First-principles data

trigonal Ge₅Si₃O₁₆ (#152)
functional: DFT (r2SCAN)
volume: 13.2 Å3/atom

orthorhombic potassium metavanadate (#57)
functional: r2SCAN+rVV10
volume: 15.2 Å3/atom
measured: volume = 15.87 Å³/atom (diffraction)

Zn4PF5 (P-4m2)
functional: r2SCAN+rVV10
volume: 13.9 Å3/atom

WMn2B4 (Immm)
functional: DFT (r2SCAN)
volume: 8.5 Å3/atom